Calculated properties

With PBE, we obtain for SnGe₂ (P3̄m1) a length of lattice vector a of 4.262 Å and a c of 10.70 Å. With r²SCAN, we obtain for Ta substituting for Mo (next to 6 Mo and 2 W) in WMo4 (C2/m) (12.5% Ta) a length of lattice vector a of 13.06 Å, a unit-cell edge length b of 4.481 Å, a c of 2.744 Å, an average distance from the dopant site to its 8 nearest neighbors of 2.758 Å and a per-atom volume change ΔV/V_0 of 1.289 %. Calculations on Pt substituting for Ni (site 4 of 7) in Fe3Co2Ni7 (Pmm2) (7.14% Pt) with PBEsol yield a length of lattice vector a of 3.505 Å, a unit-cell edge length b of 3.518 Å, a c of 10.52 Å, an average distance from the dopant site to its 12 nearest neighbors of 2.526 Å and a per-atom volume change ΔV/V_0 of 2.118 %. Calculations on a (001)-oriented film of HfLa₂BaO₆ (~9 Å thick, indexed on the ordered crystal's axes) with PBEsol yield a length of lattice vector a of 5.852 Å, a unit-cell edge length b of 6.343 Å, a mean nearest-neighbour distance of 2.166 Å and a z_max − z_min of the atomic positions of 7.967 Å. Calculations on Al₃Ni (P6̄m2) with PBEsol yield a length of lattice vector a of 2.819 Å and a c of 8.250 Å. Calculations on MoTiCN (P3m1) with PBEsol yield a length of lattice vector a of 2.905 Å and a c of 10.97 Å. Calculations on ordered In₀.₇₅Ga₀.₂₅Te₀.₇₅Se₀.₂₅ (Immm) with r²SCAN yield a length of lattice vector a of 6.072 Å, a unit-cell edge length b of 6.127 Å, a c of 12.02 Å, a theoretical density of 6.506 g/cm^3, a mean nearest-neighbour distance of 2.947 Å and an avg. distance from In to its 6 NNs of 3.040 Å. Calculations on ordered W₀.₇₅Mo₀.₂₅S₂ (Imm2) with PBE+D3(BJ) yield a length of lattice vector a of 3.153 Å, a unit-cell edge length b of 24.23 Å and a c of 5.461 Å. Calculations on Li substituting for Mg (10-fold site) in Mg4AlSb (R-3m) (1 in 16) with PBEsol yield a length of lattice vector a of 4.674 Å, a c of 23.65 Å, an average distance from the dopant site to its 10 nearest neighbors of 3.073 Å and a per-atom volume change ΔV/V_0 of -0.541 %. Calculations on the point defect In(Mo) in VMoS₂Te₂ (P6̄m2) (sublattice concentration 1/4) with PBE+D3(BJ) yield a length of lattice vector a of 3.389 Å, a c of 12.54 Å, an average distance from the dopant site to its 6 nearest neighbors of 2.599 Å and a per-atom volume change ΔV/V_0 of 3.684 %. With PBE, we obtain for the point defect As(Te) in a sheet of Sb₂Se₂Te (sublattice concentration 1/7) a length of lattice vector a of 4.130 Å, a z_max − z_min of the atomic positions of 7.235 Å, an average distance from the dopant site to its 6 nearest neighbors of 2.979 Å and a change in the in-plane area per atom of -1.038 %. With r²SCAN, we obtain for the point defect N(O) in scheelite-type ReNaO₄ (dopant: N, 6.25%) a length of lattice vector a of 5.337 Å, a c of 11.67 Å, a ⟨d_NN⟩ at the dopant site of 1.791 Å and a per-atom volume change ΔV/V_0 of 0.474 %. In the lab, HfO2 (P21/c) shows a = 5.116, b = 5.172, c = 5.295 Å (on the paper's own axes). With r²SCAN, we obtain for monoclinic HfO2 (P21/c) a length of lattice vector a of 5.092 Å, a unit-cell edge length b of 5.159 Å and a c of 5.269 Å. With PBEsol, we obtain for ZnGaInO₄ (R3m) a length of lattice vector a of 3.313 Å and a c of 25.75 Å. With PBE, we obtain for the point defect O(N) (next to 3 Ge) in ordered Ge₁.₅Si₁.₅N₄ (P6̄) (dopant: O, 12.5%) a length of lattice vector a of 8.031 Å, a c of 3.020 Å, an average distance from the dopant site to its 3 nearest neighbors of 1.958 Å and a per-atom volume change ΔV/V_0 of 3.893 %. With r²SCAN, we obtain for RhNiAl2 (P4/mmm) a length of lattice vector a of 2.934 Å, a c of 5.812 Å, a theoretical density of 7.155 g/cm^3, a mean nearest-neighbour distance of 2.515 Å and a shortest nearest-neighbor distance of 2.497 Å.